DFT results

monoclinic NaO$_2$Cl (space group C2/c, monoclinic), +1% [001] uniaxial strain, lateral dimensions fixed / GGA-PBEsol / min. optical phonon freq. at Γ (imag. as negative) 64.07 cm^-1 / direction-averaged optical dielectric constant 2.667 / n$_{avg}$ (long-wavelength limit, mean over directions) 1.633
orthorhombic In$_4$GaAsSb$_4$ (space group Imm2, orthorhombic), (001)-plane biaxial strain: +1.2% / r²SCAN / min. optical phonon freq. at Γ (imag. as negative) 37.05 cm^-1
orthorhombic Ga$_4$NAs$_3$ (space group Pmm2, orthorhombic), same cell size and shape as Ga$_4$NP$_3$ / r²SCAN / min. optical phonon freq. at Γ (imag. as negative) 63.61 cm^-1
SrRh2P2 (space group P3221) / PET-MAD-S 1.6 (machine-learned potential) / min. optical phonon freq. at Γ (imag. as negative) 105.1 cm^-1
tetragonal ordered In$_{0.5}$Al$_{0.5}$Bi (space group I$\bar{4}$2d, tetragonal) / PET-MAD-S 1.6 (machine-learned potential) / min. optical phonon freq. at Γ (imag. as negative) 38.25 cm^-1
orthorhombic CaSn$_3$Se$_4$ (space group Cmmm, orthorhombic) / r²SCAN / min. optical phonon freq. at Γ (imag. as negative) -45.98 cm^-1
tetragonal gallium vanadate (GaVO$_4$) (space group I$\bar{4}$, tetragonal), P = 4 GPa / r²SCAN (remark: doubtful: it relaxed to a cell whose proportions differ from the given one's by over 8%) / min. optical phonon freq. at Γ (imag. as negative) 149.6 cm^-1
cubic calcium pyrotantalate (Ca$_2$Ta$_2$O$_7$) (space group Fd$\bar{3}$m, cubic), P = 2.5 GPa / GAM / min. optical phonon freq. at Γ (imag. as negative) -64.70 cm^-1 / direction-averaged optical dielectric constant 4.835 / n$_{avg}$ (long-wavelength limit, mean over directions) 2.199 / birefringence (n$_e$ − n$_o$) 0.000
L12 Ni$_3$Pd / HISS / min. optical phonon freq. at Γ (imag. as negative) 151.4 cm^-1
orthorhombic ordered Co$_2$Si$_{0.5}$Ge$_{0.5}$ (space group Imma, orthorhombic), same cell size and shape as Pd$_4$SiGe / GGA-PBEsol / min. optical phonon freq. at Γ (imag. as negative) -47.43 cm^-1
tetragonal PbSi$_5$C$_6$ (space group P$\bar{4}$m2, tetragonal) / PET-OMat-S (machine-learned potential) / min. optical phonon freq. at Γ (imag. as negative) 96.18 cm^-1 / mean phonon thermal conductivity κ$_{ph}$ at a temperature of 300 K 110.1 W/mK / in-plane (⊥ c) lattice thermal conductivity at 300 K 150.5 W/mK / lattice thermal conductivity parallel to c (300 K) 29.30 W/mK / mean κ$_{lat}$ of the monoisotopic crystal at T = 300 K 119.9 W/mK
tetragonal Pd$_3$Ga$_2$ (space group I4/mmm, tetragonal) / GGA-PBEsol / min. optical phonon freq. at Γ (imag. as negative) 71.39 cm^-1
orthorhombic V$_2$Ni (space group Fmmm, orthorhombic) / GGA-PBEsol / min. optical phonon freq. at Γ (imag. as negative) 140.9 cm^-1
orthorhombic TiAg (space group Pmma, orthorhombic) / HSE / min. optical phonon freq. at Γ (imag. as negative) 83.66 cm^-1
orthorhombic Ca$_3$SeC$_3$ (space group Cmmm, orthorhombic), uniaxial strain ε = +1.5% along [010] / HSE / min. optical phonon freq. at Γ (imag. as negative) 56.50 cm^-1
orthorhombic Sb$_3$GaN$_2$As$_2$ (space group Cmm2, orthorhombic), same cell size and shape as In$_3$GaN$_2$As$_2$ / PET-OMat-S (machine-learned potential) / min. optical phonon freq. at Γ (imag. as negative) -129.9 cm^-1
Sr6SnPbNF (space group F-43m) / SevenNet-0 (machine-learned potential) / min. optical phonon freq. at Γ (imag. as negative) 16.43 cm^-1
Zr2S3Te (space group P3m1) / r2SCAN+rVV10 / min. optical phonon freq. at Γ (imag. as negative) 26.28 cm^-1
hexagonal VCu$_2$ (space group P6/mmm, hexagonal) / SevenNet-0 (machine-learned potential) / min. optical phonon freq. at Γ (imag. as negative) 37.89 cm^-1
Ba4PI4Br (space group C2/m), -0.8% biaxial strain in the (100) plane / GGA-PBEsol / min. optical phonon freq. at Γ (imag. as negative) 15.87 cm^-1 / direction-averaged optical dielectric constant 4.351 / n$_{avg}$ (long-wavelength limit, mean over directions) 2.086
Ru3As2 (space group P-3m1) / optB88-vdW / min. optical phonon freq. at Γ (imag. as negative) 115.0 cm^-1
orthorhombic ReRh$_2$ (space group Cmcm, orthorhombic), (010)-plane biaxial strain: +2% / r²SCAN / min. optical phonon freq. at Γ (imag. as negative) 100.6 cm^-1
Pd5SnSe2 (space group I4/mmm), +3% biaxial strain in the (001) plane, other dimensions held / rVV10 / min. optical phonon freq. at Γ (imag. as negative) 58.62 cm^-1
trigonal Mg$_5$ZnO$_6$ (space group P$\bar{3}$m1, trigonal) / GGA-PBEsol / min. optical phonon freq. at Γ (imag. as negative) 98.27 cm^-1 / mean phonon thermal conductivity κ$_{ph}$ at a temperature of 300 K 13.79 W/mK / in-plane (⊥ c) lattice thermal conductivity at 300 K 16.70 W/mK / lattice thermal conductivity parallel to c (300 K) 7.979 W/mK / mean κ$_{lat}$ of the monoisotopic crystal at T = 300 K 14.54 W/mK
tetragonal SrCaHf$_2$N$_4$ (space group P4mm, tetragonal) / vdW-DF2 / min. optical phonon freq. at Γ (imag. as negative) -73.77 cm^-1
monoclinic gadolinium niobate (GdNbO$_4$) (space group P2/c, monoclinic) / r²SCAN / min. optical phonon freq. at Γ (imag. as negative) 114.8 cm^-1
MgCO3 (space group P321), +2% uniaxial strain along [0001] / r²SCAN / min. optical phonon freq. at Γ (imag. as negative) 125.6 cm^-1 / mean phonon thermal conductivity κ$_{ph}$ at a temperature of 300 K 9.279 W/mK / in-plane (⊥ c) lattice thermal conductivity at 300 K 9.870 W/mK / lattice thermal conductivity parallel to c (300 K) 8.098 W/mK / mean κ$_{lat}$ of the monoisotopic crystal at T = 300 K 9.381 W/mK [experimental value: unstrained MgCO3 (R-3c): thermal conductivity = 7.32 W/(m K) (polycrystal, 99% dense, 308 K, steady state); unstrained MgCO3 (magnesite, R-3c): thermal conductivity = 5.83 W/(m K), thermal conductivity = 5.84 W/(m K) (293 K)]
rhombohedral SrNiSi$_2$ (space group R3m, rhombohedral) / SevenNet-0 (machine-learned potential) / min. optical phonon freq. at Γ (imag. as negative) 89.14 cm^-1
SrMgBiH (space group P4/nmm) / SevenNet-l3i5 (machine-learned potential) / min. optical phonon freq. at Γ (imag. as negative) 31.45 cm^-1
L12 Ni$_3$Fe (space group Pm$\bar{3}$m, cubic), uniaxial strain ε = -1% along [110] / EAM (force field) / min. optical phonon freq. at Γ (imag. as negative) 207.5 cm^-1
monoclinic ordered Si$_{0.5}$Ge$_{0.5}$O$_2$ (space group Cc, monoclinic), (001)-plane biaxial strain: +1.6% / GGA-PBEsol / min. optical phonon freq. at Γ (imag. as negative) 33.28 cm^-1 / direction-averaged optical dielectric constant 2.455 / n$_{avg}$ (long-wavelength limit, mean over directions) 1.567
tetragonal BaZnGa$_2$Ge (space group I$\bar{4}$m2, tetragonal) / SevenNet-0 (machine-learned potential) / min. optical phonon freq. at Γ (imag. as negative) 42.86 cm^-1